Simulation summary

With r2SCAN meta-GGA, we obtain for ZrCo2 (space group Fd-3m) (remark: doubtful: the cells may be in different spin or electronic states, so their differences needn't come from the stated change) a V/N of 13.3 Å³/atom. In the lab, it shows a volume of 13.89 Å³/atom (diffraction).

With PET-OMat-S (machine-learned potential), we obtain for tetragonal KNaMnH₆ (space group P4/nmm) a V/N of 13.1 Å³/atom.

Calculations on tetragonal Ag₂CuNTe₄ (space group I4̄) with r2SCAN meta-GGA yield a V/N of 25.3 Å³/atom.

With CHGNet 0.3.0 (machine-learned potential), we obtain for hexagonal Ta₄SnC₂As (space group P6̄m2) (biaxially strained by +2.4% in the (0001) plane) a V/N of 15.4 Å³/atom.

Calculations on In3Te4 (space group R-3m) with rVV10 yield a V/N of 32.4 Å³/atom.

Calculations on tetragonal CoPdAs (space group P4/nmm) with PET-OMat-S (machine-learned potential) yield a V/N of 14.1 Å³/atom.

Calculations on tetragonal CaAu₄In₂ (space group I4/mmm) with HSE06 hybrid DFT yield a V/N of 20.8 Å³/atom.

With HSE06 hybrid DFT, we obtain for rhombohedral Ba₂BiBr (space group R3̄m) (biaxially strained by -2% in the (0001) plane) a V/N of 43.1 Å³/atom.

With PBEsol+D3(BJ), we obtain for hexagonal lithium iodide (LiI) (space group P6₃/mmc) a V/N of 24.1 Å³/atom. When LiI (Fm-3m) is measured, the volume is 27.00 Å³/atom (diffraction).

Calculations on orthorhombic dizirconium silicide (Zr₂Si) (space group Pnma) (biaxially strained by +1.2% in the (001) plane) with r2SCAN meta-GGA yield a V/N of 20.1 Å³/atom. In the lab, unstrained Zr2Si (I4/mcm) shows a volume of 19.39 Å³/atom (diffraction).

With r2SCAN meta-GGA, we obtain for Pb2SnS3 (space group Amm2) a V/N of 25.9 Å³/atom.

Calculations on triclinic Sc₄Ta₂O₁₁ (space group P1̄) with DFT (PBEsol) yield a V/N of 11.0 Å³/atom.

Calculations on HfWO4 (space group P4/nmm) with DFT (PBEsol) yield a V/N of 10.2 Å³/atom.

Calculations on rhombohedral NaCdF₃ (space group R3c) (uniaxial strain ∥ [112̄0]: +2%) with HSE06 hybrid DFT yield a V/N of 14.7 Å³/atom.

With rVV10, we obtain for trigonal ZrTaSe₂Te₂ (space group P3̄m1) (at a pressure of 1.5 GPa) a V/N of 25.9 Å³/atom.

Calculations on monoclinic YAgTeSe (space group P2/m) with SCAN+rVV10 yield a V/N of 26.3 Å³/atom.

With DFT (PBEsol), we obtain for rhombohedral Au₂AgIn₂Sn (space group R3m) a V/N of 22.5 Å³/atom.

Calculations on triclinic ordered FeSbSe₀.₇₅S₀.₂₅ (space group P1) (at a pressure of 10 GPa) with DFT (PBEsol) yield a V/N of 16.0 Å³/atom.

Calculations on tetragonal Sr₂GaO₃Br (space group P4/nmm) (at a pressure of 9 GPa) with PET-OMat-S (machine-learned potential) yield a V/N of 15.3 Å³/atom.

Calculations on monoclinic ordered Ba₀.₅Ca₀.₅Cu₂O₃ (space group P2₁/m) with BEEF-vdW yield a V/N of 15.1 Å³/atom.

Calculations on Pb5Sn2Se7 (space group Immm) with GFN1-xTB (tight binding) yield a V/N of 24.8 Å³/atom.

With PET-MAD-S 1.6 (machine-learned potential), we obtain for orthorhombic Hf₂TiN (space group Cmmm) a V/N of 16.3 Å³/atom.

Calculations on cubic Sc₃Al (space group Pm3̄m) with DFT-LDA yield a V/N of 20.1 Å³/atom.

Calculations on tetragonal NbIr (space group P4/mmm) (biaxially strained by -1.6% in the (100) plane) with DFT (PBEsol) yield a V/N of 15.2 Å³/atom. In experiments on unstrained NbIr (P4/mmm), the volume is 15.68 Å³/atom (diffraction).

With DFT (PBEsol), we obtain for tetragonal Al₃Sc₂In₂N₇ (space group I4/mmm) a V/N of 10.6 Å³/atom.

Calculations on rhombohedral BaMgAgGa (space group R3m) (uniaxial strain ∥ [0001]: +3.6%) with r2SCAN meta-GGA yield a V/N of 29.1 Å³/atom.

With OFR2, we obtain for rhombohedral ordered ScSb₀.₅As₀.₅ (space group R3̄m) a V/N of 22.3 Å³/atom.

Calculations on monoclinic In₂AlP₂As (space group Cm) with r2SCAN-L yield a V/N of 24.7 Å³/atom.

Calculations on orthorhombic carbon dioxide (CO₂) (space group Pnma) with r2SCAN+D3(BJ) yield a V/N of 13.6 Å³/atom. In experiments on CO2 (Pa-3), the volume is 14.82 Å³/atom (150 K, diffraction).

With DFT (PBEsol), we obtain for rhombohedral TiTaCo₃Ir (space group R3m) a V/N of 12.9 Å³/atom.

With r2SCAN meta-GGA, we obtain for MgTe (space group Fm-3m) a V/N of 26.2 Å³/atom. Experimentally, MgTe (P63mc) has a volume of 33.00 Å³/atom (diffraction).

With PET-OMAD-S (machine-learned potential), we obtain for orthorhombic CrMn₃Ni₂ (space group Amm2) (biaxially strained by +1.6% in the (001) plane) a V/N of 10.6 Å³/atom.